Simulation summary

Experimentally, FePt (P4/mmm) has a volume of 13.80 Å³/atom (diffraction). L10 FePt (space group P4/mmm) was studied in DFT (PBEsol), where its average volume per atom equals 13.4 Å³/atom.

Within DFT (PBEsol), kesterite Cu₂ZnGeSe₄ (under biaxial strain of -1.5% in the (001) plane) is found to have a strain along the (001) plane normal of 1.857 %.

Within DFT (PBE), Cd6ZnS7 (space group Cm) (+2.25% shear strain between [100] and [010]) is found to have a calculated energy gap of 1.21 eV.

ordered Ga₀.₇₅Al₀.₂₅As (space group Amm2) (-4.5% uniaxial deformation along [001]) was studied in PET-OMat-S+D3(BJ) (machine-learned potential), where its average volume per atom equals 22.6 Å³/atom.

Within r2SCAN meta-GGA, ordered AlSb₀.₂₅P₀.₇₅ (space group P4̄3m) is found to have a Poisson's ratio (Voigt–Reuss–Hill average) of 0.259, an estimated Vickers hardness (empirical correlation) of 6.866 GPa, a polycrystalline longitudinal sound velocity of 6.864 km/s, an isotropic aggregate VS of 3.914 km/s and a θD^el of 458.3 K.

Within DFT (PBEsol), MgAg₂ (space group P6₃/mmc) is found to have a relative energy vs. the Fd3̄m polymorph of 0.20 meV per atom.

Within HSE06 hybrid DFT, CuInW2O8 (space group P2) is found to have a calculated minimum direct energy gap of 1.518 eV.

Within WC, ZrMoN₂ (space group P6̄m2) (remark: without LO-TO splitting) is found to have a highest phonon wavenumber at q = 0 (without LO–TO splitting) of 618 cm-1.

Within PET-OMAD-S (machine-learned potential), InSbPAs (space group Pmm2) (under biaxial strain of -1.5% in the (010) plane) is found to have an E_strain of 3.971 meV per atom and an average in-plane stress (tensile positive) of -2.098 GPa.

Ga₄Br₇ (space group R3̄m) was studied in DFT-LDA, where its directional harmonic mean hole mass ⟨1/mh*⟩⁻¹ equals 1.763 m_e.

In2AlSb3 (space group I-4m2) was studied in DFT-LDA, where its E_f equals -0.11 eV/atom.

Within PET-OMat-S (machine-learned potential), Li₃As (space group P6₃/mmc) (in the Li₃P lattice) is found to have a polycrystalline shear modulus in the Voigt-Reuss-Hill approximation of 38.98 GPa, a Hill Young's modulus EH of 92.64 GPa, an elastic stiffness constant C11 of 121.0 GPa, an elastic stiffness constant C12 of 28.21 GPa, an elastic stiffness constant C13 of 5.35 GPa and an elastic stiffness constant C33 of 126.9 GPa.

Within DFT (PBE), ordered Sn₀.₈Ge₀.₂S₀.₂Te₀.₈ (space group R3m) (under biaxial strain of +2% in the (112̄0) plane) is found to have an E_strain of 4.017 meV per atom and an average in-plane stress (tensile positive) of 1.051 GPa.

CaSnSe2 (space group R-3m) (+2.25% biaxial strain in the (11-20) plane, other dimensions held) was studied in DFT (PBE), where its conduction-band effective mass equals 0.20 m_e.

AlC₂N (space group P222₁) was studied in rSCAN, where its directional harmonic mean hole mass ⟨1/mh*⟩⁻¹ equals 0.513 m_e.

Within DFT (PBEsol), ReTcB₄ (space group C2/m) is found to have an average volume per atom of 8.9 Å³/atom.